Q: What does PBEsol give for rhombohedral LaAlO3 (space group R-3c, no. 167) (+1% strain applied along the [0001] axis)?
A: The average transverse strain is -0.196 %.

Q: What does PET-OMAD-S+D3(BJ) (machine-learned potential) give for Te-I (remark: doubtful)?
A: The atomic volume is 30 Å3/atom.
When Te (P3121) is measured, the volume is 33.99 Å³/atom (diffraction).

Q: What does PBEsol give for Cr2MoO9 (space group P4/mmm) (at 2.5 GPa)?
A: The length of lattice vector a is 3.656 Å, the cell length c is 10.87 Å, the ρ_calc is 3.929 g/cm3, the average nearest-neighbor distance is 1.805 Å, the d_min(Mo–first shell) is 1.828 Å and the first-shell Mo bond distance (max.) is 1.890 Å.

Q: What does PBE give for zinc-blende CdSe (space group F-43m) (+1% biaxial strain in the (001) plane) (remark: without LO-TO splitting)?
A: The highest-frequency Γ mode without LO–TO splitting is 157 cm-1.
Measurements on unstrained CdSe (zincblende, F-43m) find a zone-centre TO phonon of 169 cm⁻¹ (300 K).